Simulation summary

Formula, Space group, Case, expt., Functional, Result
C5Nb2Si3, R3m, -2% uniaxial strain parallel to [0001], -, DFT (PBE), "near-Fermi-level density of states (DOS, window half-width ≈ 0.2 eV) 0.336 states/eV per atom"
In3NiPd, P3m1, -0.75% uniaxial strain parallel to [0001], -, DFT (PBEsol), "near-Fermi-level density of states (DOS, window half-width ≈ 0.2 eV) 0.310 states/eV per atom; σ (uniaxial, tension positive) -1.340 GPa"
CdCu2PbSe4, P4mm, -, -, rev-vdW-DF2, "near-Fermi-level density of states (DOS, window half-width ≈ 0.2 eV) 0.444 states/eV per atom"
face-centered cubic iridium, -, -, "shear modulus = 214 GPa, Young's modulus = 527 GPa (dynamic), C11 = 580 GPa (single crystal, 300 K), C12 = 242 GPa (single crystal, 300 K)", DFT (PBE), "near-Fermi-level density of states (DOS, window half-width ≈ 0.2 eV) 0.973 states/eV per atom; mean carrier speed at the Fermi energy 7.545 10⁵ m/s; G_H 222.2 GPa; Hill Young's modulus E_H 549.4 GPa; elastic stiffness constant C11 584.9 GPa; elastic stiffness constant C12 228.6 GPa"
FeB-type titanium monosilicide, Pnma, -2% uniaxial strain parallel to [100], -, DFT (PBE), "near-Fermi-level density of states (DOS, window half-width ≈ 0.2 eV) 0.305 states/eV per atom; energy difference ΔE with respect to the unstrained lattice 3.088 meV/atom; σ (uniaxial, tension positive) -3.444 GPa"
merenskyite (palladium ditelluride), -, +1.6% isotropic strain within the (0001) plane, -, SCAN, "near-Fermi-level density of states (DOS, window half-width ≈ 0.2 eV) 0.457 states/eV per atom; mean carrier speed at the Fermi energy 7.166 10⁵ m/s"
Bi2In2Ni3, C2/m, -, -, DFT (PBEsol), "near-Fermi-level density of states (DOS, window half-width ≈ 0.2 eV) 0.516 states/eV per atom"
CoCuGeSi, Pmc21, +2.4% uniaxial strain parallel to [010], -, DFT (PBEsol), "near-Fermi-level density of states (DOS, window half-width ≈ 0.2 eV) 0.345 states/eV per atom; energy difference ΔE with respect to the unstrained lattice 2.929 meV/atom; σ (uniaxial, tension positive) 3.182 GPa"